As measured, unstrained KBi2 (Fd-3m) has a band gap of 0 eV (a metal, no gap).
Q: What does DFT-r2SCAN give for C15 KBi$_{2}$ (+3.6% (001) biaxial strain, out-of-plane dimension fixed)?
A: The computed band-gap energy is 0.00 eV.